Simulation summary

| Compound | Space group | System | Method | Remark | Result | expt. |
|---|---|---|---|---|---|---|
| β-Ag$_{2}$Te | P2$_{1}$/c | - | r2SCAN+rVV10 | - | V/N 22.5 A^3/atom | volume = 22.56 Å³/atom (297 K, diffraction) |
| CaLaRh$_{2}$Al$_{4}$ | P2$_{1}$/m | - | DFT-PBEsol | - | mass per unit volume 5.26 g/cm3; energy above the convex hull of competing phases 17 meV atom⁻¹; density of states at the Fermi level 0.39 per eV per atom | - |
| PdRuSbTe$_{3}$ | P2$_{1}$ | - | r2SCAN+rVV10 | - | shear modulus 53 GPa; elastic modulus (E) 136 GPa | - |
| HfNiCu2 | Pmmn | - | DFT (r2SCAN) | - | V/N 13.4 A^3/atom | - |
| Sr$_{5}$CaCu$_{12}$Si$_{6}$Se$_{24}$ | C2 | - | DFT (LDA) | - | net magnetization 0.00 μB per atom | - |
| Cs$_{2}$LiCuMg$_{2}$Te$_{4}$ | C222 | - | r2SCAN+rVV10 | - | net magnetization 0.00 μB per atom | - |
| La2WO6 | I41/acd | - | DFT (r2SCAN) | - | mass per unit volume 6.84 g/cm3; energy above the convex hull of competing phases 17 meV atom⁻¹; crystal binding energy relative to isolated atoms 6.91 eV per atom | - |
| NiRu$_{3}$Al$_{4}$ | P4/mmm | - | DFT (r2SCAN) | - | enthalpy of formation -0.74 eV per atom | - |
| Dy2W3O12 | R-3c | - | DFT (r2SCAN) | - | compression modulus 49 GPa | - |
| Li$_{2}$PbO$_{3}$ | C2/c | - | DFT (r2SCAN) | - | compression modulus 92 GPa | - |
| GdHO | P4/nmm | - | DFT (r2SCAN) | - | shear modulus 53 GPa; elastic modulus (E) 134 GPa | - |
| TlBiGe$_{2}$O$_{6}$ | P$\bar{1}$ | - | DFT (r2SCAN) | - | net magnetization 0.00 μB per atom | - |
| Nb3Bi | Pm-3n | - | DFT (r2SCAN) | - | enthalpy of formation -0.05 eV per atom | - |
| MnPtI$_{4}$ | P4$_{2}$/mcm | - | r2SCAN+U+rVV10 | - | calculated bandgap 0.99 eV | - |
| CaLa4Si3O13 | P-3 | - | r2SCAN+rVV10 | - | mass per unit volume 5.16 g/cm3; energy above the convex hull of competing phases -44 meV atom⁻¹; crystal binding energy relative to isolated atoms 6.98 eV per atom | - |
| Pd$_{29}$Se$_{4}$ | P4mm | - | r2SCAN+rVV10 | - | calculated bandgap 0.00 eV | - |
| RaAcS2 | I41/amd | (001) surface | DFT (r2SCAN) | - | surface formation energy 0.52 J/m² | - |
| Cu2Cd2Zn2GeS7 | Imm2 | neutral Cd vacancy | DFT (r2SCAN) | - | vacancy-induced Δμ$_{tot}$ 0.79 μB | - |
| TiNbHgB3 | P-3m1 | - | DFT (r2SCAN) | - | mass per unit volume 8.92 g/cm3; energy above the convex hull of competing phases 110 meV atom⁻¹; crystal binding energy relative to isolated atoms 5.76 eV per atom; density of states at the Fermi level 0.36 per eV per atom | - |
| Mn3As4 | C2/m | - | DFT (r2SCAN) | - | compression modulus 59 GPa | - |
| BaHgS2 | Pmc21 | (121) surface | r2SCAN+rVV10 | - | surface formation energy 0.57 J/m² | - |
| KSrSiTe$_{3}$ (001) | Cmcm | - | DFT (r2SCAN) | may be polar | surface formation energy 0.59 J/m² | - |
| CuGa3O5 | C2/m | - | r2SCAN+U+rVV10 | - | compression modulus 180 GPa | - |
| LiVF$_{6}$ | P$\bar{3}$1c | - | r2SCAN+U+rVV10 | - | calculated bandgap 3.68 eV | - |